Simulation summary

Crystal & Symmetry & Case & Method & Remark & Result & experiment \\
\hline
Mg3InSn4 & Pmmm & - & DFT-PBEsol & - & formation energy -0.12 eV atom⁻¹ & - \\
β1-ThK2F6 & - & - & DFT-PBEsol & - & calculated band gap 6.57 eV & - \\
ordered AlSb0.25As0.75 & Amm2 & - & HSE06@PBE & - & calculated E_g^dir 1.394 eV & - \\
Sn3HfS8 & P3m1 & - & HSE06+D3(BJ) & - & calculated band gap 2.02 eV & - \\
bcc wolfram & - & -0.75% strain applied along the [111] axis & SCAN+rVV10 & - & V/N 15.6 Å3/atom & unstrained W (Im-3m): volume 15.85 Å³/atom (298 K, diffraction) \\
V2CAs2 & R-3m & +0.75% biaxial strain in the (0001) plane & rev-vdW-DF2 & - & strain energy per atom 1.372 meV per atom; average in-plane normal stress (+ tensile, − compressive) 2.072 GPa & - \\
PtCePO & P4/nmm & - & optB88-vdW & - & D(E) averaged from about 0.2 eV below to about 0.2 eV above E_F 1.578 states/eV per atom & - \\
SnZnAg2Se2Te2 & C2 & - & PET-OMat-S (machine-learned potential) & - & formation energy -0.29 eV atom⁻¹ & - \\
WSi2 & Pnma & +1.6% biaxial strain in the (001) plane, other dimensions held & DFT-PBEsol & - & D(E) averaged from about 0.4 eV below to about 0.4 eV above E_F 0.107 states/eV per atom; strain energy per atom 10.79 meV per atom; average in-plane normal stress (+ tensile, − compressive) 7.414 GPa & - \\
CuFeAg2P2O8 & P-4 & -1.5% strain applied along the [001] axis & DFT (r2SCAN) & - & maximum local spin moment 3.625 Bohr magnetons; strain energy per atom 0.153 meV per atom; uniaxial stress σ (positive in tension) -0.244 GPa & - \\
SnCaCl4 & C2/m & +3.6% (100) biaxial strain & rev-vdW-DF2 & - & V/N 29.3 Å3/atom & - \\
CoNi & Pmma & at 5 GPa & HSE12 & - & D(E) averaged from about 0.2 eV below to about 0.2 eV above E_F 0.374 states/eV per atom; DOS spin polarization near E_F -50.22 %; maximum local spin moment 2.182 Bohr magnetons & CoNi (alloy, Fm-3m) at ambient pressure: ordered moment 1.8 μB (for Co, neutron diffuse scattering) \\
In2CuCo2 & I4/mmm & +2.4% strain applied along the [100] axis & PBEsol+DMFT & - & calculated band gap 0.00 eV & - \\
TiZnCu2Se4 & I-42m & - & SevenNet-0 (machine-learned potential) & without LO-TO splitting & highest phonon wavenumber at q = 0 (without LO–TO splitting) 290 cm-1 & - \\
Zn4Mg2Se5Te & Cm & -1% (100) biaxial strain & hybrid DFT (HSE06) & - & calculated band gap 2.04 eV & - \\
Li3Ag5 & P4/mmm & external pressure of 12 GPa & MN15-L & - & D(E) averaged from about 0.2 eV below to about 0.2 eV above E_F 0.309 states/eV per atom & - \\
SnHf4S9Se & P3m1 & external pressure of 8 GPa & PBEsol0 & - & calculated E_g^dir 2.765 eV & - \\
Mg2ZnAs2 & Ibam & - & PET-OMat-S (machine-learned potential) & - & V/N 20.2 Å3/atom & - \\
Cr8WTaHf2 & P-4m2 & - & MACE-MPA-0 (machine-learned potential) & - & lowest optical phonon frequency at Γ (imaginary shown as negative) 74.50 cm-1 & - \\
Sn2HfSiO8 & Pmm2 & - & r2SCAN-L & - & harmonic mean of the directional hole effective masses 2.075 m_e & - \\
anti-ReO3 cuprous nitride & - & - & SevenNet-0 (machine-learned potential) & - & V/N 13.9 Å3/atom & volume 13.87 Å³/atom (diffraction) \\
CuHfSi2 & P4/nmm & - & rev-vdW-DF2 & - & D(E) averaged from about 0.2 eV below to about 0.2 eV above E_F 0.384 states/eV per atom & - \\
Sc6CSb & R-3 & using the Ti6CSb cell parameters & DFT (r2SCAN) & - & average distance from each atom to its closest neighbor 2.211 Å; first-shell ⟨d⟩ at the Sc site 2.113 Å & - \\
LuGa2Al2 & I4/mmm & +2% biaxial strain in the (001) plane & hybrid DFT (HSE06) & - & D(E) averaged from about 0.2 eV below to about 0.2 eV above E_F 0.342 states/eV per atom & - \\
In3AlGa2P3Sb3 & P31m & P31m order with 33% unlike pairs & N12 & - & V/N 26.7 Å3/atom & - \\
Au2PtAl3 & P4/mmm & - & DFT-PBEsol & - & V/N 15.4 Å3/atom & - \\
HfZnY2O6 & C2/m & - & DFT (r2SCAN) & - & harmonic mean of the directional hole effective masses 0.856 m_e & - \\
Fe2TiScC & P4/mmm & using the ScMnFe2C cell parameters & HSE03 & - & calculated band gap 0.00 eV & - \\
wurtzite zinc telluride & P6_3mc & +1.5% (11-20) biaxial strain & PBEsol+D3 & - & harmonic mean of the directional hole effective masses 0.230 m_e; strain energy per atom 3.705 meV per atom; average in-plane normal stress (+ tensile, − compressive) 1.328 GPa & unstrained ZnTe (phase not stated): hole mass 0.6 m_e (directional geometric average mass) \\
NbTaPbO6 & P-1 & P-1 configuration, 67% heteroatomic pairs & SevenNet-l3i5 (machine-learned potential) & - & bulk modulus K 89 GPa & - \\
Pd7PbAs2 & I4/mmm & - & DFT (r2SCAN) & - & formation energy -0.37 eV atom⁻¹ & - \\
wurtzite-derived Mg2SbN3 & Cmc21 & - & DFT-PBEsol & - & bulk modulus K 121 GPa & - \\